Computed values

Compound & Space group & System & observed & Theory & Remark & Result \\
\hline
Ni$_2$PtFe & Pmmm & - & - & GGA-PBEsol & - & density of states within about 0.2 eV of the Fermi level 1.082 states/eV per atom; mean Fermi velocity 2.644 10⁵ m/s; spin polarisation near the Fermi level -54.93 %; largest spin moment on one atom 2.821 μB \\
Nb$_2$CS & P6$_3$/mmc & with the lattice vectors of Zr$_2$CS & - & GGA-PBEsol & doubtful & density of states within about 0.2 eV of the Fermi level 0.479 states/eV per atom \\
Nb$_4$Ta$_2$CN$_2$ & C2 & ε_[001] = -0.5%, uniaxial & - & SCAN & - & density of states within about 0.2 eV of the Fermi level 0.305 states/eV per atom \\
Cu3Au-type Pt$_3$Cr & - & - & ordered moment 2.88 μB (for Cr, polarized neutron diffraction) & LDA & - & density of states within about 0.2 eV of the Fermi level 1.135 states/eV per atom; spin polarisation near the Fermi level 59.86 %; largest spin moment on one atom 2.471 μB \\